First-principles data

[DFT-PBEsol] Zr4CdSiC2 (P-6m2) (remark: doubtful): phonon resistivity ρ_ph perpendicular to c at room temperature = 34.61 uOhm cm, phonon-limited electrical resistivity ρ_c at room temperature = 199.7 uOhm cm, total EPC strength λ = 0.593, mean free path of electrons at room temperature = 4.206 nm
[SevenNet-0+D3(BJ) (machine-learned potential)] germanium disulfide (No. 122) (remark: doubtful: it relaxed to a cell whose proportions differ from the given one's by over 8%): V/N = 22 Å^3/atom [measured: volume = 22.88 Å³/atom (diffraction)]
[PET-OMat-S (machine-learned potential)] SrMg3Pd2 (P6/mmm): lowest q = 0 optical phonon frequency ν_opt (minus sign if imaginary) = 71.66 cm⁻¹
[WC] GaS (Pnnm): calculated direct band gap = 1.980 eV [measured: GaS (P63/mmc): smallest direct gap = 2.92 eV (modulated reflectance at room temperature)]
[r2SCAN+SOC] B2 ruthenium aluminide (No. 221), -3.6% uniaxial strain along [001]: DOS near E_F (about ±0.2 eV) = 0.719 states/eV per atom, mean Fermi velocity ⟨v_F⟩ = 5.931 10⁵ m/s, polarization-averaged intraband plasma energy = 7.977 eV, bare in-plane plasma frequency ω_p,ab = 7.899 eV, unscreened plasma frequency along c = 8.132 eV, bulk resistivity × MFP, directional mean = 5.684 10⁻¹⁶ Ω m²
[DFT (LDA)] Sc2AlGa (Fm-3m): DOS near E_F (about ±0.2 eV) = 0.393 states/eV per atom, mean Fermi velocity ⟨v_F⟩ = 3.074 10⁵ m/s, polycrystalline shear modulus in the Voigt-Reuss-Hill approximation = 39.34 GPa, VRH Young's modulus = 102.7 GPa, C11 = 101.2 GPa, C12 = 81.18 GPa
[DFT-PBEsol] beta-gallium oxide (No. 12), -4.5% biaxial strain in the (001) plane, other dimensions held: strain energy = 55.99 meV/atom, average in-plane normal stress (+ tensile, − compressive) = -19.42 GPa
[DFT-r2SCAN] strontium zinc oxide (No. 166): V/N = 19 Å^3/atom [measured: SrZnO2 (Pnma): volume = 13.90 Å³/atom (diffraction)]
[TM] AgZrCd (No. 194): enthalpy of formation = -0.1 eV per atom
[DFT-PBEsol] vanadium diphosphide (No. 12): lowest q = 0 optical phonon frequency ν_opt (minus sign if imaginary) = 220.9 cm⁻¹
[DFT-HSE06] ordered Ba₀.₂₅Ca₀.₇₅S (No. 123), at 2 GPa: calculated direct band gap = 3.076 eV
[MS1] SrCdOSe (P63mc): average electron effective mass = 0.21 m_e